Simulation summary

When La2CI2 [P-3m1] is calculated with SevenNet-l3i5+D3(BJ) (machine-learned potential), the isotropic shear modulus μ (Hill approximation) is 13.25 GPa, the Hill-averaged Young's modulus is 34.48 GPa, the C11 is 67.09 GPa, the C12 is 24.04 GPa, the C13 is 12.41 GPa and the C33 is 40.30 GPa. We ran SevenNet-l3i5 (machine-learned potential) on Cd2PbO4 [Pbam] and found that its isotropic shear modulus μ (Hill approximation) is 33.46 GPa, its Hill-averaged Young's modulus is 91.05 GPa, its Hill-averaged Poisson ratio is 0.360, its longitudinal sound velocity v_l (polycrystalline) is 4.291 km s⁻¹, its isotropic aggregate V_S is 2.004 km s⁻¹ and its elastic Debye temperature θ_D is 277.9 K. When wurtzite HgTe is calculated with DFT (PBEsol), the isotropic shear modulus μ (Hill approximation) is 13.66 GPa, the Hill-averaged Young's modulus is 36.98 GPa, the C11 is 61.51 GPa, the C12 is 35.91 GPa, the C13 is 27.72 GPa and the C33 is 73.27 GPa. In experiments on HgTe (F-43m), the shear modulus is 14.7 GPa and the Young's modulus is 39.4 GPa (290 K, Hill average from single-crystal stiffnesses). We ran SevenNet-0 (machine-learned potential) on Al₂CV₆ [Immm] (remark: doubtful) and found that its isotropic shear modulus μ (Hill approximation) is 50.97 GPa, its Hill-averaged Young's modulus is 141.1 GPa, its Hill-averaged Poisson ratio is 0.384, its longitudinal sound velocity v_l (polycrystalline) is 7.182 km s⁻¹, its isotropic aggregate V_S is 3.116 km s⁻¹ and its elastic Debye temperature θ_D is 445.0 K. We ran MACE-MPA-0 (machine-learned potential) on Co₄Fe₃Ni₅ [P4/mmm] and found that its isotropic shear modulus μ (Hill approximation) is 82.68 GPa, its Hill-averaged Young's modulus is 215.8 GPa, its C11 is 241.1 GPa, its C12 is 159.5 GPa, its C13 is 149.4 GPa and its C33 is 263.4 GPa. When BeFe₂Si [P4/mmm] is calculated with DFT (PBEsol) (remark: doubtful: differences from other cells or methods may come from unequal k-meshes, smearings or other settings), the isotropic shear modulus μ (Hill approximation) is 133.6 GPa, the Hill-averaged Young's modulus is 336.5 GPa, the C11 is 359.3 GPa, the C12 is 167.6 GPa, the C13 is 165.9 GPa and the C33 is 382.9 GPa. When AgCu₃O₄ [Cmmm] is calculated with MACE-MPA-0 (machine-learned potential), the isotropic shear modulus μ (Hill approximation) is 20.28 GPa, the Hill-averaged Young's modulus is 57.59 GPa, the largest normal-mode wavenumber at the simulation cell's Brillouin-zone center is 539.8 1/cm, the relative energy vs. Fmmm ordering is 16.66 meV/atom, the Hill-averaged Poisson ratio is 0.420 and the longitudinal sound velocity v_l (polycrystalline) is 4.855 km s⁻¹. When MgS₂Se₂Zn₃ [Pmm2] (cell parameters taken from CdZn₃S₂Se₂) is calculated with PET-MAD-S 1.6 (machine-learned potential), the isotropic shear modulus μ (Hill approximation) is 28.29 GPa, the Hill-averaged Young's modulus is 72.80 GPa, the Hill-averaged Poisson ratio is 0.287, the longitudinal sound velocity v_l (polycrystalline) is 4.812 km s⁻¹, the isotropic aggregate V_S is 2.631 km s⁻¹ and the elastic Debye temperature θ_D is 309.5 K.